- ordered W0.5Mo0.5S2, ultrathin sheet, biaxially strained in plane by -0.5%: MACE-MPA-0+D3(BJ) (machine-learned potential) (remark: without LO-TO splitting) highest phonon wavenumber at q = 0 (without LO–TO splitting) 455 cm⁻¹
- scheelite-type hafnium germanate, [100] axis strained uniaxially by -1%: PET-OMat-S (machine-learned potential) cell volume per atom 10.5 Å³ per atom [experiment: unstrained HfGeO4 (I41/a): volume 10.34 Å³/atom (diffraction)]
- Mo2SSe2Te (P3m1), [0001] axis strained uniaxially by -0.75%: GW (G₀W₀@PBE) calculated minimum direct energy gap 1.173 eV
- Al2Ga4P3Sb3 (P-4m2), [110] axis strained uniaxially by +2.4%: PBE cell volume per atom 25.4 Å³ per atom
- vacancy-ordered double perovskite caesium hexachloroplumbate(IV): PBE0@PBE calculated bandgap 3.28 eV
- Cu8Cs3Se6 (C2/m), (001) biaxial strain, ε = -0.5%: PBEsol E(ε) − E(0) 0.429 meV/atom, average in-plane normal stress (+ tensile, − compressive) -0.478 GPa
- ordered WSe1.5S0.5 (Cm): GW (G₀W₀@PBE) calculated bandgap 1.43 eV
- orthorhombic ZnGeN2 (Pna21), -1.5% biaxial strain in the (001) plane: LDA calculated bandgap 2.07 eV [experiment: unstrained ZnGeN2 (Pna21): band gap 3.2 eV]
- wurtzite magnesium monoxide (P63mc), at 1.5 GPa: PW91 cell volume per atom 11.2 Å³ per atom [experiment: MgO (Fm-3m) at ambient pressure: volume 9.34 Å³/atom (diffraction)]
- Sc4GeO8 (C2/m): LDA E_f -3.39 eV per atom
- Sn3Mg4SiAs8 (P3m1): PBE cell volume per atom 27.6 Å³ per atom
- GaB2As2Sb (P3m1): PBE calculated bandgap 0.00 eV
- Mn2Cd3Mg3O8 (Pmm2): SevenNet-l3i5 (machine-learned potential) (remark: not the ground state) cell volume per atom 11.6 Å³ per atom
- ZnCdMgO3 (P3m1), [1-100] axis strained uniaxially by +1.5%: PBE (remark: doubtful) directional harmonic mean hole mass ⟨1/mh*⟩⁻¹ 1.122 mₑ
- ordered CdSe0.25S0.75 (P-43m): PBEsol (remark: doubtful) static k value 10.5
- double perovskite LiSr2ReO6 (Fm-3m), +1% uniaxial strain along [111]: PBEsol E(ε) − E(0) 0.600 meV/atom, longitudinal stress in uniaxial tension (+) or compression (−) 1.667 GPa
- NbTiSr2O6 (P4/mmm), (110) biaxial strain, ε = -0.8%: WC cell volume per atom 12.3 Å³ per atom
- ordered Sc0.8In0.2N (Immm): LDA electron band mass 0.28 mₑ
- Na3AsP2H18 (P-3m1): PBE cell volume per atom 9.3 Å³ per atom
- NiAs-type CrSb (P63/mmc), started as Pnma: r2SCAN density of states N(E) averaged over approximately EF ± 0.4 eV 0.413 states/eV per atom, spin polarization near EF 64.15 %, highest spin moment of any atom 3.332 μB [experiment: ordered moment 2.7 μB (hexagonal, for Cr, neutron diffraction)]
- AuCu2 (I4/mmm): MACE-MPA-0 (machine-learned potential) cell volume per atom 14.1 Å³ per atom
- Ga3PAs2 (Imm2): revPBE directional harmonic mean hole mass ⟨1/mh*⟩⁻¹ 0.140 mₑ
- SnGeSi2O8 (P2/m), (001) biaxial strain, ε = -2.4%: HSE06@PBE calculated bandgap 4.42 eV
- AuCuGe2 (Pmn21): PBEsol density of states N(E) averaged over approximately EF ± 0.2 eV 0.316 states/eV per atom